r²SCAN run on Ti3Pd3Si2P (P-62m) finished: modulus of rigidity (G) = 89 GPa, elastic modulus = 229 GPa
PBE against the same mixture run on Ba3MoO6 (P21/c), compare: mixture finished: PBE energy relative to the mixture of competing phases = 17 meV per atom
HSE run on Os₂SrO₆ (P3̄1m, No. 162) finished: highest magnetic moment on any atom = 1.35 μB, net magnetization = 0.00 T
r²SCAN run on CrNa₂O₃ (Cmc2₁, No. 36) finished: computed energy band gap = 1.37 eV
DD-r2SCANH with spin-orbit coupling run on Cu2WO4 (Fmm2) finished: computed energy band gap = 1.36 eV [experimental value: Cu2WO4 (P1): band gap 1.97 eV (powder, diffuse reflectance)]
r²SCAN run on ZnCd₃Pt (R3̄m, No. 166) finished: magnetic moment per atom = 0.00 μ_B/atom
r²SCAN run on Cr₃NiLi₄O₈ (C2/m, No. 12) (remark: the magnetic order is undecided) finished: magnetic moment per atom = 0.25 μ_B/atom
r²SCAN run on CH₃NH₃SnI₃ (R3m, No. 160) finished: ΔEf = -0.39 eV/atom
DD-r2SCANH with spin-orbit coupling run on TiLaLiO₄ (Ama2, No. 40) finished: computed energy band gap = 7.02 eV
HSEsol run on Cs2GeBr4 (I4/mmm) finished: magnetic moment per atom = 0.00 μ_B/atom
GGA-PBE run on hexagonal HfB₂ finished: computed energy band gap = 0.00 eV [experimental value: band gap 0 eV (a metal, no gap)]
r²SCAN run on NiSc₂Sb₂ (Pn3̄m, No. 224) finished: computed energy band gap = 0.00 eV
PBEsol+DMFT at 600 K run on Mn₂Pr₂O₃Se₂ (I4/mmm, No. 139) (remark: 4f levels left out) finished: magnetic-ion contribution to the states at the poorer edge of that gap = 26 %
r²SCAN run on Pt₅SiSb (P4/mmm, No. 123) finished: bulk modulus B0 = 211 GPa
r²SCAN run on inverse Heusler GaCoFe₂ finished: ΔEf = -0.12 eV/atom
r²SCAN run on Ir₂ZnSe₄ (Fd3̄m, No. 227) finished: ΔEf = -0.49 eV/atom